1. monoclinic LiCu2TaSeS3 [C2, no. 5]: DFT-HSE06 volumetric mass density 4.229 g/cm³, average nearest-neighbor distance ⟨dNN⟩ 2.347 Å, lattice constant a 11.21 Å, unit cell dimension b 11.21 Å, lattice parameter c 8.216 Å, lattice parameter β (conventional cell) 131.7 deg
2. V4C2AsSe [P-6m2]: RPA@PBEsol (remark: doubtful: it includes the strain energy of another functional's geometry) enthalpy of formation -0.61 eV per atom
3. cubic iron chromium sulfide [Fd-3m, no. 227]: DFT-r2SCAN DOS near EF (about ±0.4 eV) 0.361 states/eV per atom, degree of spin polarisation around EF 96.07 %, maximum local spin moment 3.200 Bohr magnetons [experiment: ordered moment = 3.69 μB (for Fe, at 4 K, by neutron diffraction, on a powder)]
4. InAlSb2 [R3m], -1% biaxial strain in the (0001) plane: rev-vdW-DF2 V/N 32.8 Å³ per atom
5. Hf2ZrGeO8 [Cmmm]: DFT (LDA) (remark: doubtful: it includes the strain energy of another functional's geometry) enthalpy of formation -3.35 eV per atom
6. rhombohedral ZnSb2Te [R3m, no. 160]: rev-vdW-DF2 (remark: without LO-TO splitting) ω_max(Γ) 194 cm⁻¹
7. rhombohedral CaGdPTe [R3m, no. 160]: DFT-PBEsol enthalpy of formation -1.55 eV per atom
8. rhombohedral Ga4B3As7 [R3, no. 146]: MVS computed minimum direct band gap 2.618 eV
9. tetragonal WCo3Si5 [I-4m2, no. 119]: GFN1-xTB (tight binding) lowest zone-centre optic mode frequency (negative when imaginary) 82.45 cm⁻¹
10. rhombohedral In2Al3NP4 [R3m, no. 160]: PET-MAD-S 1.6 (machine-learned potential) V/N 20.3 Å³ per atom
11. trigonal CsRbCdFeH6 [P3m1, no. 156]: rSCAN electron effective mass m* 1.50 m0
12. Sc5HfMn4 [P4/mmm]: r2SCAN+rVV10 computed Eg 0.00 eV
13. Rb2GeBr3Cl2I [P1]: PBE0 median energy of optical transitions 7.777 eV
14. tetragonal indium nitride [P4_2/mnm, no. 136], -1.5% (001) biaxial strain: AM05 V/N 16.0 Å³ per atom [experiment: unstrained InN (P63mc): volume = 15.39 Å³/atom (diffraction)]
15. orthorhombic Cs2SiF2Br2Cl2 [Fmmm, no. 69]: DFT-PBEsol V/N 29.7 Å³ per atom
16. cubic NaCrF6 [Fm-3m, no. 225], in the unit cell of NaMoF6: DFT-r2SCAN average nearest-neighbor distance ⟨dNN⟩ 1.854 Å, mean distance d_avg of the 6 nearest atoms from the Cr site 1.782 Å